Simulation summary

Ag₂TcBr₆ in #148 by optB88-vdW → heat of formation -0.69 eV atom⁻¹
Cu4Zr2Te5S in Cm by PBEsol → heat of formation -0.58 eV atom⁻¹
NbIr₄Al₅ in #123 by SevenNet-l3i5 (machine-learned potential) → heat of formation -0.81 eV atom⁻¹
Mg₂GeO₄ in #148 by SevenNet-l3i5 (machine-learned potential) → heat of formation -2.32 eV atom⁻¹
ZrFe₄Ge₂ in #136 by rVV10 (remark: doubtful: it includes the strain energy of another functional's geometry) → heat of formation -0.18 eV atom⁻¹
HfTi3As2P2 in P3m1 by r²SCAN+rVV10+SOC (remark: doubtful: it includes the strain energy of another functional's geometry) → heat of formation -1.29 eV atom⁻¹
BaPbZr2O6 in R3 by HSE06 → heat of formation -2.97 eV atom⁻¹
Ge10Sn3SiC2 in Cm by PBEsol → heat of formation 0.34 eV atom⁻¹
ordered InTe₀.₅Se₀.₅ in #8, 2D sheet, 1 layer by rVV10 → heat of formation -0.20 eV atom⁻¹
La₄PSe₂S in #139 by vdW-DF3-opt1 → heat of formation -2.04 eV atom⁻¹
TaCo2 in Fd-3m by OFR2 (remark: doubtful: it includes the strain energy of another functional's geometry) → heat of formation -0.22 eV atom⁻¹
Mg₂CdHgZn₂Te₆ in #5 by r2SCAN → heat of formation -0.65 eV atom⁻¹
Al₂Ga₂NPAs₂ in #5 by rSCAN (remark: doubtful: it includes the strain energy of another functional's geometry) → heat of formation -0.57 eV atom⁻¹
Zr3Pt2NiGe3 in Imm2 by TM (remark: doubtful: it includes the strain energy of another functional's geometry) → heat of formation -0.91 eV atom⁻¹
BaMgAg₂In in #119 by r2SCAN → heat of formation -0.30 eV atom⁻¹
CuSbS₂ in #15 by PBEsol → heat of formation -0.16 eV atom⁻¹; vs experimental value: CuSbS2 (Pnma): formation enthalpy -126.9 kJ/mol (powder, 298 K, EMF with a Cu+ solid electrolyte)
Tl₃Cd₂I₇ in #55 by r2SCAN (remark: doubtful: it includes the strain energy of another functional's geometry) → heat of formation -0.87 eV atom⁻¹
KRhSe2 in R-3m by rev-vdW-DF2 (remark: doubtful: it includes the strain energy of another functional's geometry) → heat of formation -0.73 eV atom⁻¹
RbPtO₆I in #149 by HSE06 → heat of formation -0.67 eV atom⁻¹
Sr₂TiSnO₆ in #225 by r2SCAN → heat of formation -2.99 eV atom⁻¹
BiTeO₃I in #14 by LDA (remark: doubtful: it includes the strain energy of another functional's geometry) → heat of formation -1.33 eV atom⁻¹
Ba4SiGeTe8 in Pm by r2SCAN → heat of formation -1.26 eV atom⁻¹
TaTe₄ in #124 by SCAN → heat of formation -0.24 eV atom⁻¹
Au₆In₂Bi₃Sb in #6 by PET-OMat-S (machine-learned potential) → heat of formation -0.12 eV atom⁻¹
ordered PtS₀.₂₅SeTe₀.₇₅ in #6 by HSE06+D3(BJ) (remark: doubtful: it includes the strain energy of another functional's geometry) → heat of formation -0.44 eV atom⁻¹
RbMgBi in #129 by PBEsol → heat of formation -0.49 eV atom⁻¹
Pt₃TeSe₅ in #146, 2D sheet, 1 layer by r²SCAN+D3(BJ) → heat of formation -0.32 eV atom⁻¹
SrAlGa₅ in #99 by r²SCAN-L (remark: doubtful: it includes the strain energy of another functional's geometry) → heat of formation -0.26 eV atom⁻¹
ordered Sr₀.₅Ca₀.₅AgAs in #164 by PET-OMAD-S (machine-learned potential) → heat of formation -0.78 eV atom⁻¹
Mo₂Pt₄Ni₃ in #12 by rVV10 (remark: doubtful: it includes the strain energy of another functional's geometry) → heat of formation -0.20 eV atom⁻¹
CdZn₅Te₆ in #8 by r2SCAN → heat of formation -0.55 eV atom⁻¹
ordered SnS₁.₅Te₀.₅ in #12 by r²SCAN+D3(BJ) → heat of formation -0.46 eV atom⁻¹